First-principles data

Crystal; Symmetry; System; Functional; Remark; Result; experimental value
Cu₂S; F4̄3m; -; GGA-PBE; doubtful; mean density of states in a window of roughly ±0.2 eV centred on EF 0.074 states/eV per atom; -
Ti₂Mo₂VN₅; I4mm; -; LAK; -; calculated bandgap energy 0.00 eV; -
PbSiGe₂; Pmm2; +2.25% [100]/[001] shear strain; GGA-PBE; -; mean density of states in a window of roughly ±0.2 eV centred on EF 0.073 states/eV per atom; -
Ga₃Al₂Sb₃Bi₂; R3m; -; PET-OMat-S (machine-learned potential); without LO-TO splitting; highest phonon wavenumber at q = 0 (without LO–TO splitting) 304 cm-1; -
Sb₂Te₃; -; freestanding sheet, isotropic in-plane strain of +3%; PBEsol+D3(BJ); -; ionization potential 5.16 eV; -
ordered Sc₀.₇₅Al₀.₂₅N; R3̄m; -; GGA-PBEsol; -; "cell length a 3.100 angstrom; cell parameter along the c axis 60.41 angstrom; density ρ 4.317 g/cm³; ⟨dNN⟩ 2.176 angstrom; min. Al–1NN distance 2.113 angstrom; maximum distance from Al to its first-shell neighbors 2.115 angstrom"; -
Li2PbGeS4; I-4; -3% biaxial strain in the (001) plane; PBE+D3(BJ); -; calculated min. direct gap 1.552 eV; -
demicheleite-(Br) (BiSBr); Pnma; uniaxially strained by +3.6% along [010], zero transverse strain; HSE06@PBE; -; calculated min. direct gap 2.696 eV; BiSBr (Pnma): smallest direct gap 1.97 eV (nanostructure, diffuse reflectance)
cubic Laves phase TaCo₂; -; uniaxial strain ∥ [001]: +3.6%; GGA-PBE; -; "mean density of states in a window of roughly ±0.2 eV centred on EF 1.434 states/eV per atom; spin polarization near the Fermi level -27.01 %; largest atomic spin magnetic moment 0.408 μB; strain energy per atom 13.21 meV atom⁻¹; uniaxial stress (tension positive) 9.014 GPa"; -
CaFeOS; Cmc2₁; pressurized to 2 GPa; GGA-PBE; -; "maximum distance from S to its first-shell neighbors 2.316 angstrom; (V − V0)/V0 -2.813 %"; -
α-cristobalite SiO₂; -; -; r²SCAN; -; bulk modulus K 15 GPa; bulk modulus 16.4 GPa (single crystal, Brillouin scattering)
Hf₂CrN₃; P3̄m1; -; GGA-PBE; -; enthalpy of formation -1.28 eV per atom; -